DFT results

TaRh₂B₄ (space group Immm, orthorhombic) by HSE06 => Debye temperature Θ_D from the average sound velocity 643.7 K
TiRuAl₂ (space group F4̄3m, cubic), (111) in-plane biaxial strain of +1.5% by r2SCAN => average volume per atom 15 Å^3/atom
Cd₂In₃MnS₈ (space group R3̄m, rhombohedral) by SevenNet-l3i5 (machine-learned potential) => Hill-averaged shear modulus G_H 15.65 GPa, E_VRH 43.33 GPa, C11 97.18 GPa, C12 51.08 GPa, C13 42.56 GPa, C33 94.70 GPa
ZrSnSSe₃, free-standing 2D crystal by PBEsol => formation energy from the elements -0.8 eV per atom
B20 MnSi (space group P2₁3, cubic) by CHGNet 0.3.0 (machine-learned potential) => average volume per atom 11 Å^3/atom [measured: volume 11.82 Å³/atom (diffraction)]
Ba₃NiO₄ (space group R3̄c, rhombohedral), (0001) in-plane biaxial strain of +0.5% by HSE06 => net magnetic moment μ 0.2 μB/atom
ZrN (space group P6₃/mmc, hexagonal) by PBEsol => electronic density of states near the Fermi level (within about 0.2 eV) 0.220 states/eV per atom
Cu₂NiSn₃ (space group Cmmm, orthorhombic) by PET-OMat-S (machine-learned potential) => formation energy from the elements -0.1 eV per atom